DFT results

Compound	Space group	System	lab value	Functional	Remark	Result
Al2Si	P3	-	-	r²SCAN	-	density 2.58 g/cm³; energy above competing phases 82 meV/atom; cohesive energy 3.87 eV/atom; states at Fermi level 0.30 per eV per atom
Ga2 Mo1 O6	Pbcn	-	-	r²SCAN	-	formation energy -2.0 eV per atom
Ga1 La1 O6 W1	P2<sub>1</sub>/m	-	-	r²SCAN	-	magnetic moment 0.0 μB per atom
In1 O3 V1	Pcca	-	-	r²SCAN+U	the magnetic order is undecided	largest atomic moment 1.58 μB; magnetisation 0.40 T; lead of parallel spins over the best other order 0.0 meV per magnetic atom
Er1 La3 O17 Sm2 Th5	R3m	-	-	r²SCAN0	4f moments left out	magnetic moment 0.1 μB per atom
In2GeSe5	C2221	-	-	r²SCAN+rVV10	-	density 5.12 g/cm³; energy above competing phases 15 meV/atom; cohesive energy 3.38 eV/atom
Au2 Si1 Ti1	Pmmm	-	-	r²SCAN	-	volume 16 Å³ per atom
Co5 P2 Si1	Pbam	-	-	r²SCAN+rVV10	-	formation energy -0.3 eV per atom
SrGe<sub>2</sub> (strontium digermanide)	R-3m	-	-	r²SCAN	-	formation energy -0.5 eV per atom
FeO (ferrous oxide)	C2/c	-	FeO (Fm-3m): ordered moment 4.03 μB (for Fe, for the composition Fe₀.₉₉O, at 8 K, by neutron diffraction, on a powder)	r²SCAN+U	-	largest atomic moment 3.39 μB; magnetisation 0.00 T; lead of parallel spins over the best other order -54 meV per magnetic atom
Rh1 Sb1	Pnma	no spin	Rh1 Sb1 (MnP type, Pnma): density 10.27 g/cm³ (bracketed value, consistent with X-ray cell)	r²SCAN+rVV10	-	density 10.14 g/cm³; cohesive energy 4.84 eV/atom; states at Fermi level 0.359 per eV per atom
SrAgNbO4	Pmc21	-	-	r²SCAN	-	density 5.42 g/cm³; energy above competing phases 49 meV/atom; cohesive energy 5.71 eV/atom
Co3 O5 Zr1	Cm	-	-	r²SCAN+U	-	magnetic moment 0.0 μB per atom
Si1 Zr6	Fmmm	-	-	r²SCAN	-	formation energy -0.3 eV per atom
F6 Fe1 O6 Sc1 W2	R3	-	-	r²SCAN+U+rVV10	-	bulk modulus 31 GPa
Fe1 Na1 O4 Se1	P2<sub>1</sub>/c	-	-	r²SCAN+U+rVV10	-	calculated band gap 2.4 eV
MgHgSe2	I-42d	(100) surface	-	r²SCAN+rVV10	-	surface energy 0.5 J/m²
Mn3TiTe4	P-43m	-	-	r²SCAN	the magnetic order is undecided	largest atomic moment 4.38 μB; magnetisation 0.14 T; lead of parallel spins over the best other order -45 meV per magnetic atom
NaFe4In5Mo6O32	P1	-	-	r²SCAN+U	-	largest atomic moment 3.81 μB; magnetisation 0.00 T; lead of parallel spins over the best other order -203 meV per magnetic atom
CuAgGe	Pnma	-	-	r²SCAN	-	volume 16 Å³ per atom
Ag1 Al2 Fe1	Fm-3m	-	-	r²SCAN	-	largest atomic moment 2.05 μB; magnetisation 0.00 T; size of the spin polarisation at Fermi level 0.00 %; lead of parallel spins over the best other order -62 meV per magnetic atom
Bi2CuInO6	P1	-	-	r²SCAN+rVV10	-	largest atomic moment 0.56 μB; magnetisation 0.00 T; lead of parallel spins over the best other order -107 meV per magnetic atom
Pd9 Te1	Cmmm	u: 9.0, double counting: fixed, bands: pbesol, kelvin: 600	-	PBEsol+DMFT at 600 K with U = 9 eV and a fixed double counting, paramagnetic	-	paramagnet's gap by DMFT 0.0 eV; mass enhancement by DMFT 1.38; electronic heat capacity coefficient γ by DMFT, per formula unit 33.4 mJ/(mol K²); paramagnet's largest lasting local moment along one axis by DMFT 0.15 μB; largest instantaneous local moment along one axis by DMFT 0.72 μB
Be2 In1 N5 Si2	C2	-	-	r²SCAN	-	volume 10 Å³ per atom
Al1 In1 O4 Sn1	Pc	-	-	r²SCAN+rVV10	-	volume 13 Å³ per atom
Ca1 Mg1 O5 Rh2	Pnma	-	-	r²SCAN	-	calculated least direct gap 1.73 eV
Co1 P4 Sr5	P-1	-	-	r²SCAN	-	volume 30 Å³ per atom
O4 Ru1 Tc1	P-42<sub>1</sub>m	-	-	SCAN	-	density 6.78 g/cm³
Ba1 Mn1 Na2 O8 P2	P-3m1	-	-	r²SCAN+U	-	net moment per magnetic atom with spins free to turn 0.00 μB
Ge2 O6 Si1	P4<sub>2</sub>/mnm	-	-	HSE06	-	volume 9 Å³ per atom
PdAl<sub>2</sub>O<sub>4</sub> (palladium aluminate)	C2/m	-	-	r²SCAN	-	density 5.38 g/cm³; energy above competing phases 121 meV/atom; cohesive energy 5.64 eV/atom
Ni2AlO4	P4332	-	-	r²SCAN	-	largest atomic moment 1.52 μB; magnetisation 0.53 T; lead of parallel spins over the best other order 6 meV per magnetic atom